{"formula": "SnSi3C2Ge2", "sg": "Pm", "case": "at 20 GPa", "xc": "GFN1-xTB (tight binding)", "remark": "doubtful: it relaxed to a cell whose proportions differ from the given one's by over 8%", "computed band gap [eV]": 0.00}
{"formula": "Sr2ScTaO6 (strontium scandium tantalum oxide)", "sg": "No. 15", "case": "(001)-plane biaxial strain: +1.5%", "xc": "GGA-PBEsol", "energy relative to the unstrained cell [meV/atom]": 5.261, "mean in-plane stress, positive in tension [GPa]": 4.555}
{"formula": "AlTaO4 (aluminum tantalum oxide)", "sg": "No. 36", "case": "uniaxial strain ε = -1.5% along [001]", "xc": "GGA-PBE", "energy relative to the unstrained cell [meV/atom]": 0.915, "uniaxial stress, positive in tension [GPa]": -1.653}
{"formula": "ordered GaP0.25As0.75", "sg": "No. 7", "xc": "DFT-LDA", "hole mass (harmonic mean over directions) [m_e]": 0.097}
{"formula": "ordered Si0.625Ge0.375", "sg": "No. 215", "case": "(111)-plane biaxial strain: -1.2%", "xc": "Tersoff (force field)", "energy relative to the unstrained cell [meV/atom]": 3.918, "mean in-plane stress, positive in tension [GPa]": -2.534}
{"formula": "TaWN2 (tantalum tungsten nitride)", "sg": "No. 25", "case": "(010)-plane biaxial strain: -0.5%", "xc": "MACE-MPA-0 (machine-learned potential)", "volume [Å³ per atom]": 10.3}
{"formula": "HfNbCN", "sg": "No. 123", "case": "(001)-plane biaxial strain: +0.5%", "xc": "GGA-PBEsol", "lowest optical phonon at the zone centre (negative if imaginary) [cm⁻¹]": 173.3}
{"formula": "Al3PAsSb", "sg": "No. 8", "case": "(001)-plane biaxial strain: +4.5%", "xc": "GGA-PBEsol", "longest distance from As to its first shell of neighbours [Å]": 2.544, "strain normal to the (001) plane [%]": -3.773}
{"formula": "CdIn2GeO6", "sg": "No. 187", "xc": "r2SCAN+rVV10", "density of states within about 0.2 eV of the Fermi level [states/eV per atom]": 0.074}
{"formula": "B1 AgCl", "xc": "WC", "computed smallest direct gap [eV]": 2.741, "observed": "smallest direct gap = 5.15 eV"}
{"formula": "Cu2SiO4", "sg": "Fd-3m", "xc": "WC", "density of states within about 0.4 eV of the Fermi level [states/eV per atom]": 0.621, "spin polarisation near the Fermi level [%]": -82.24, "largest spin moment on one atom [μB]": 0.623}
{"formula": "CaCo2Ge2 (calcium cobalt germanide)", "sg": "No. 139", "xc": "GGA-PBEsol", "density [g/cm³]": 6.432, "mean distance to the nearest neighbour [Å]": 2.459, "lattice constant a [Å]": 3.916, "lattice constant c [Å]": 10.21, "mean distance from the Co site to its 4 nearest neighbours [Å]": 2.305, "observed": "a = 4, c = 10.33 Å"}